BiAlF6 [R-3], at 4 gigapascals by r2SCAN (remark: without LO-TO splitting) -> highest phonon wavenumber at q = 0 (without LO–TO splitting) 599 cm^-1
MgZrSiO5 [Cc] by TASK -> me* 2.12 mₑ
Er3InO [Pm-3m] by MACE-MPA-0 (machine-learned potential) -> min. optical phonon freq. at Γ (imag. as negative) 92.38 cm^-1
NbPd2 [Fmmm] by PET-MAD-S 1.6 (machine-learned potential) -> volume 15.9 Å^3/atom
CrRh2Sn [I4/mmm], +2% strain along [110], no Poisson relaxation by PBEsol+DMFT -> highest long-lived on-site d-electron moment in the paramagnetic (PM) phase 3.618 Bohr magnetons, maximum equal-time d-shell moment 3.833 Bohr magnetons
YPbO2Cl [I4mm] by r2SCAN -> formation energy per atom -2.57 eV atom⁻¹
ScHf2Zr2 [C2/m] by PET-OMAD-S (machine-learned potential) -> volume 21.9 Å^3/atom
In2HgTe2 [P21/m] by LDA -> density of states within about 0.2 eV of the Fermi energy 0.375 states/eV per atom
TiMo2CN2 [P3m1] by HSE06 -> bulk modulus B0 348 GPa
Sn4CdTe5 [I4], in the unit cell of Sn4GeTe5 by LDA -> density of states within about 0.2 eV of the Fermi energy 0.136 states/eV per atom
Pt7In [Fm-3m] by HSEsol+SOC -> volume 15.2 Å^3/atom
TiNbMoP3 [R3] by r2SCAN -> density of states within about 0.2 eV of the Fermi energy 0.175 states/eV per atom
Ba2MnZn2As2O2 [I4/mmm], (001) in-plane biaxial strain of -0.5% by PBEsol -> density of states within about 0.2 eV of the Fermi energy 0.365 states/eV per atom, spin polarization near the Fermi level -77.16 %, largest local magnetic moment (spin contribution) 3.748 Bohr magnetons, E_strain 0.209 meV/atom, average in-plane stress (tensile positive) -0.389 GPa
CsRbHCl [R3m] by LDA (remark: without LO-TO splitting) -> highest phonon wavenumber at q = 0 (without LO–TO splitting) 592 cm^-1
Hf2TaReS4Se4 [C2/m] by r²SCAN+D3(BJ) -> mass per unit volume 7.537 g/cm^3, mean nearest-neighbor separation 2.498 Å, length of lattice vector a 12.14 Å, b lattice parameter 6.967 Å, c-axis lattice parameter 8.550 Å, lattice angle β of the conventional cell 134.6 °
CoPd3 [P4/mmm], (001) in-plane biaxial strain of -1% by r2SCAN (remark: doubtful) -> average Fermi velocity 4.048 10⁵ m/s
B3 BeTe, (110) in-plane biaxial strain of +2.4%, no out-of-plane cell relaxation by PET-OMAD-S (machine-learned potential) -> E_strain 11.13 meV/atom, average in-plane stress (tensile positive) 3.185 GPa
NbPtAl2 [P4/mmm], -1.5% [001] uniaxial strain by r2SCAN -> length of lattice vector a 2.941 Å, c-axis lattice parameter 7.178 Å, mass per unit volume 9.143 g/cm^3, mean nearest-neighbor separation 2.691 Å, distance from niobium to the closest atom in its first coordination shell 2.869 Å, longest Nb–X distance (X = first-shell neighbor) 2.941 Å
Ge3N4 [P31c], +3.6% biaxial strain in the (11-20) plane by r2SCAN -> low-frequency dielectric constant 9.6; vs measured: Ge3N4 (phase not stated): static permittivity = 6.5 (film)
Pd2AgAu [P2/m] by EAM (force field) -> bulk modulus B0 165 GPa
CuGa5Te8 [P-42m] by HSE06 -> calculated electronic band gap 1.01 eV
SrPdP [I41md], -1% uniaxial strain along [100] by PBEsol (remark: without LO-TO splitting) -> highest phonon wavenumber at q = 0 (without LO–TO splitting) 314 cm^-1
LaNbO4 [Cmc21] by evGW0@r²SCAN -> calculated electronic band gap 4.80 eV; vs measured: LaNbO4 (monoclinic fergusonite, C2/c): band gap = 4.35 eV (powder, UV-vis diffuse reflectance)
CuBiZrS4 [Imma] by PBEsol (remark: without LO-TO splitting) -> highest phonon wavenumber at q = 0 (without LO–TO splitting) 344 cm^-1